Simulation summary

Compound	Space group	Case	Functional	Volume [Å³/atom]	experimental value
Si3C5	P-43m, #215	-	rSCAN	9	-
tin dioxide (SnO2)	P4_2/nmc, #137	-	PET-OMat-S (machine-learned potential)	12	SnO2 (P42/mnm): volume 11.97 Å³/atom (diffraction)
InGaSe2	P4/mmm	+1.5% biaxial strain in the (001) plane	SCAN	23	-
A15 Ti3Ir	-	biaxially strained by -3% in the (111) plane	DFT (PBE)	15	unstrained Ti3Ir (Pm-3n): volume 15.64 Å³/atom (diffraction)
CaCO3	Pnma	+2.4% biaxial strain in the (001) plane	DFT (PBE)	13	unstrained CaCO3 (Pnma): volume 11.35 Å³/atom (diffraction)
ordered Zr0.5Ti0.5Si2	C2/m, #12	biaxially strained by +1.6% in the (100) plane	DFT (PBEsol)	15	-
TiO2-II	Pbcn	-2% uniaxial strain along [010]	Buckingham (force field)	10	unstrained TiO2 (P42/mnm): volume 10.41 Å³/atom (diffraction)
FeMn7C2	P4/mmm, #123	-	MACE-MPA-0 (machine-learned potential)	11	-
ordered AlAs0.5Sb0.5	R3m, #160	biaxially strained by +0.75% in the (0001) plane	DFT (r2SCAN)	26	-
ordered MoS0.5Se1.5	P3m1, #156	-	DFT-LDA	19	-
Co4B3	C2/c	+1.5% uniaxial strain along [010]	PET-OMat-S (machine-learned potential)	8	-
defect chalcopyrite zinc aluminum selenide	-	-2% [001] uniaxial strain	PET-OMat-S (machine-learned potential)	25	unstrained ZnAl2Se4 (I-4): volume 23.58 Å³/atom (diffraction)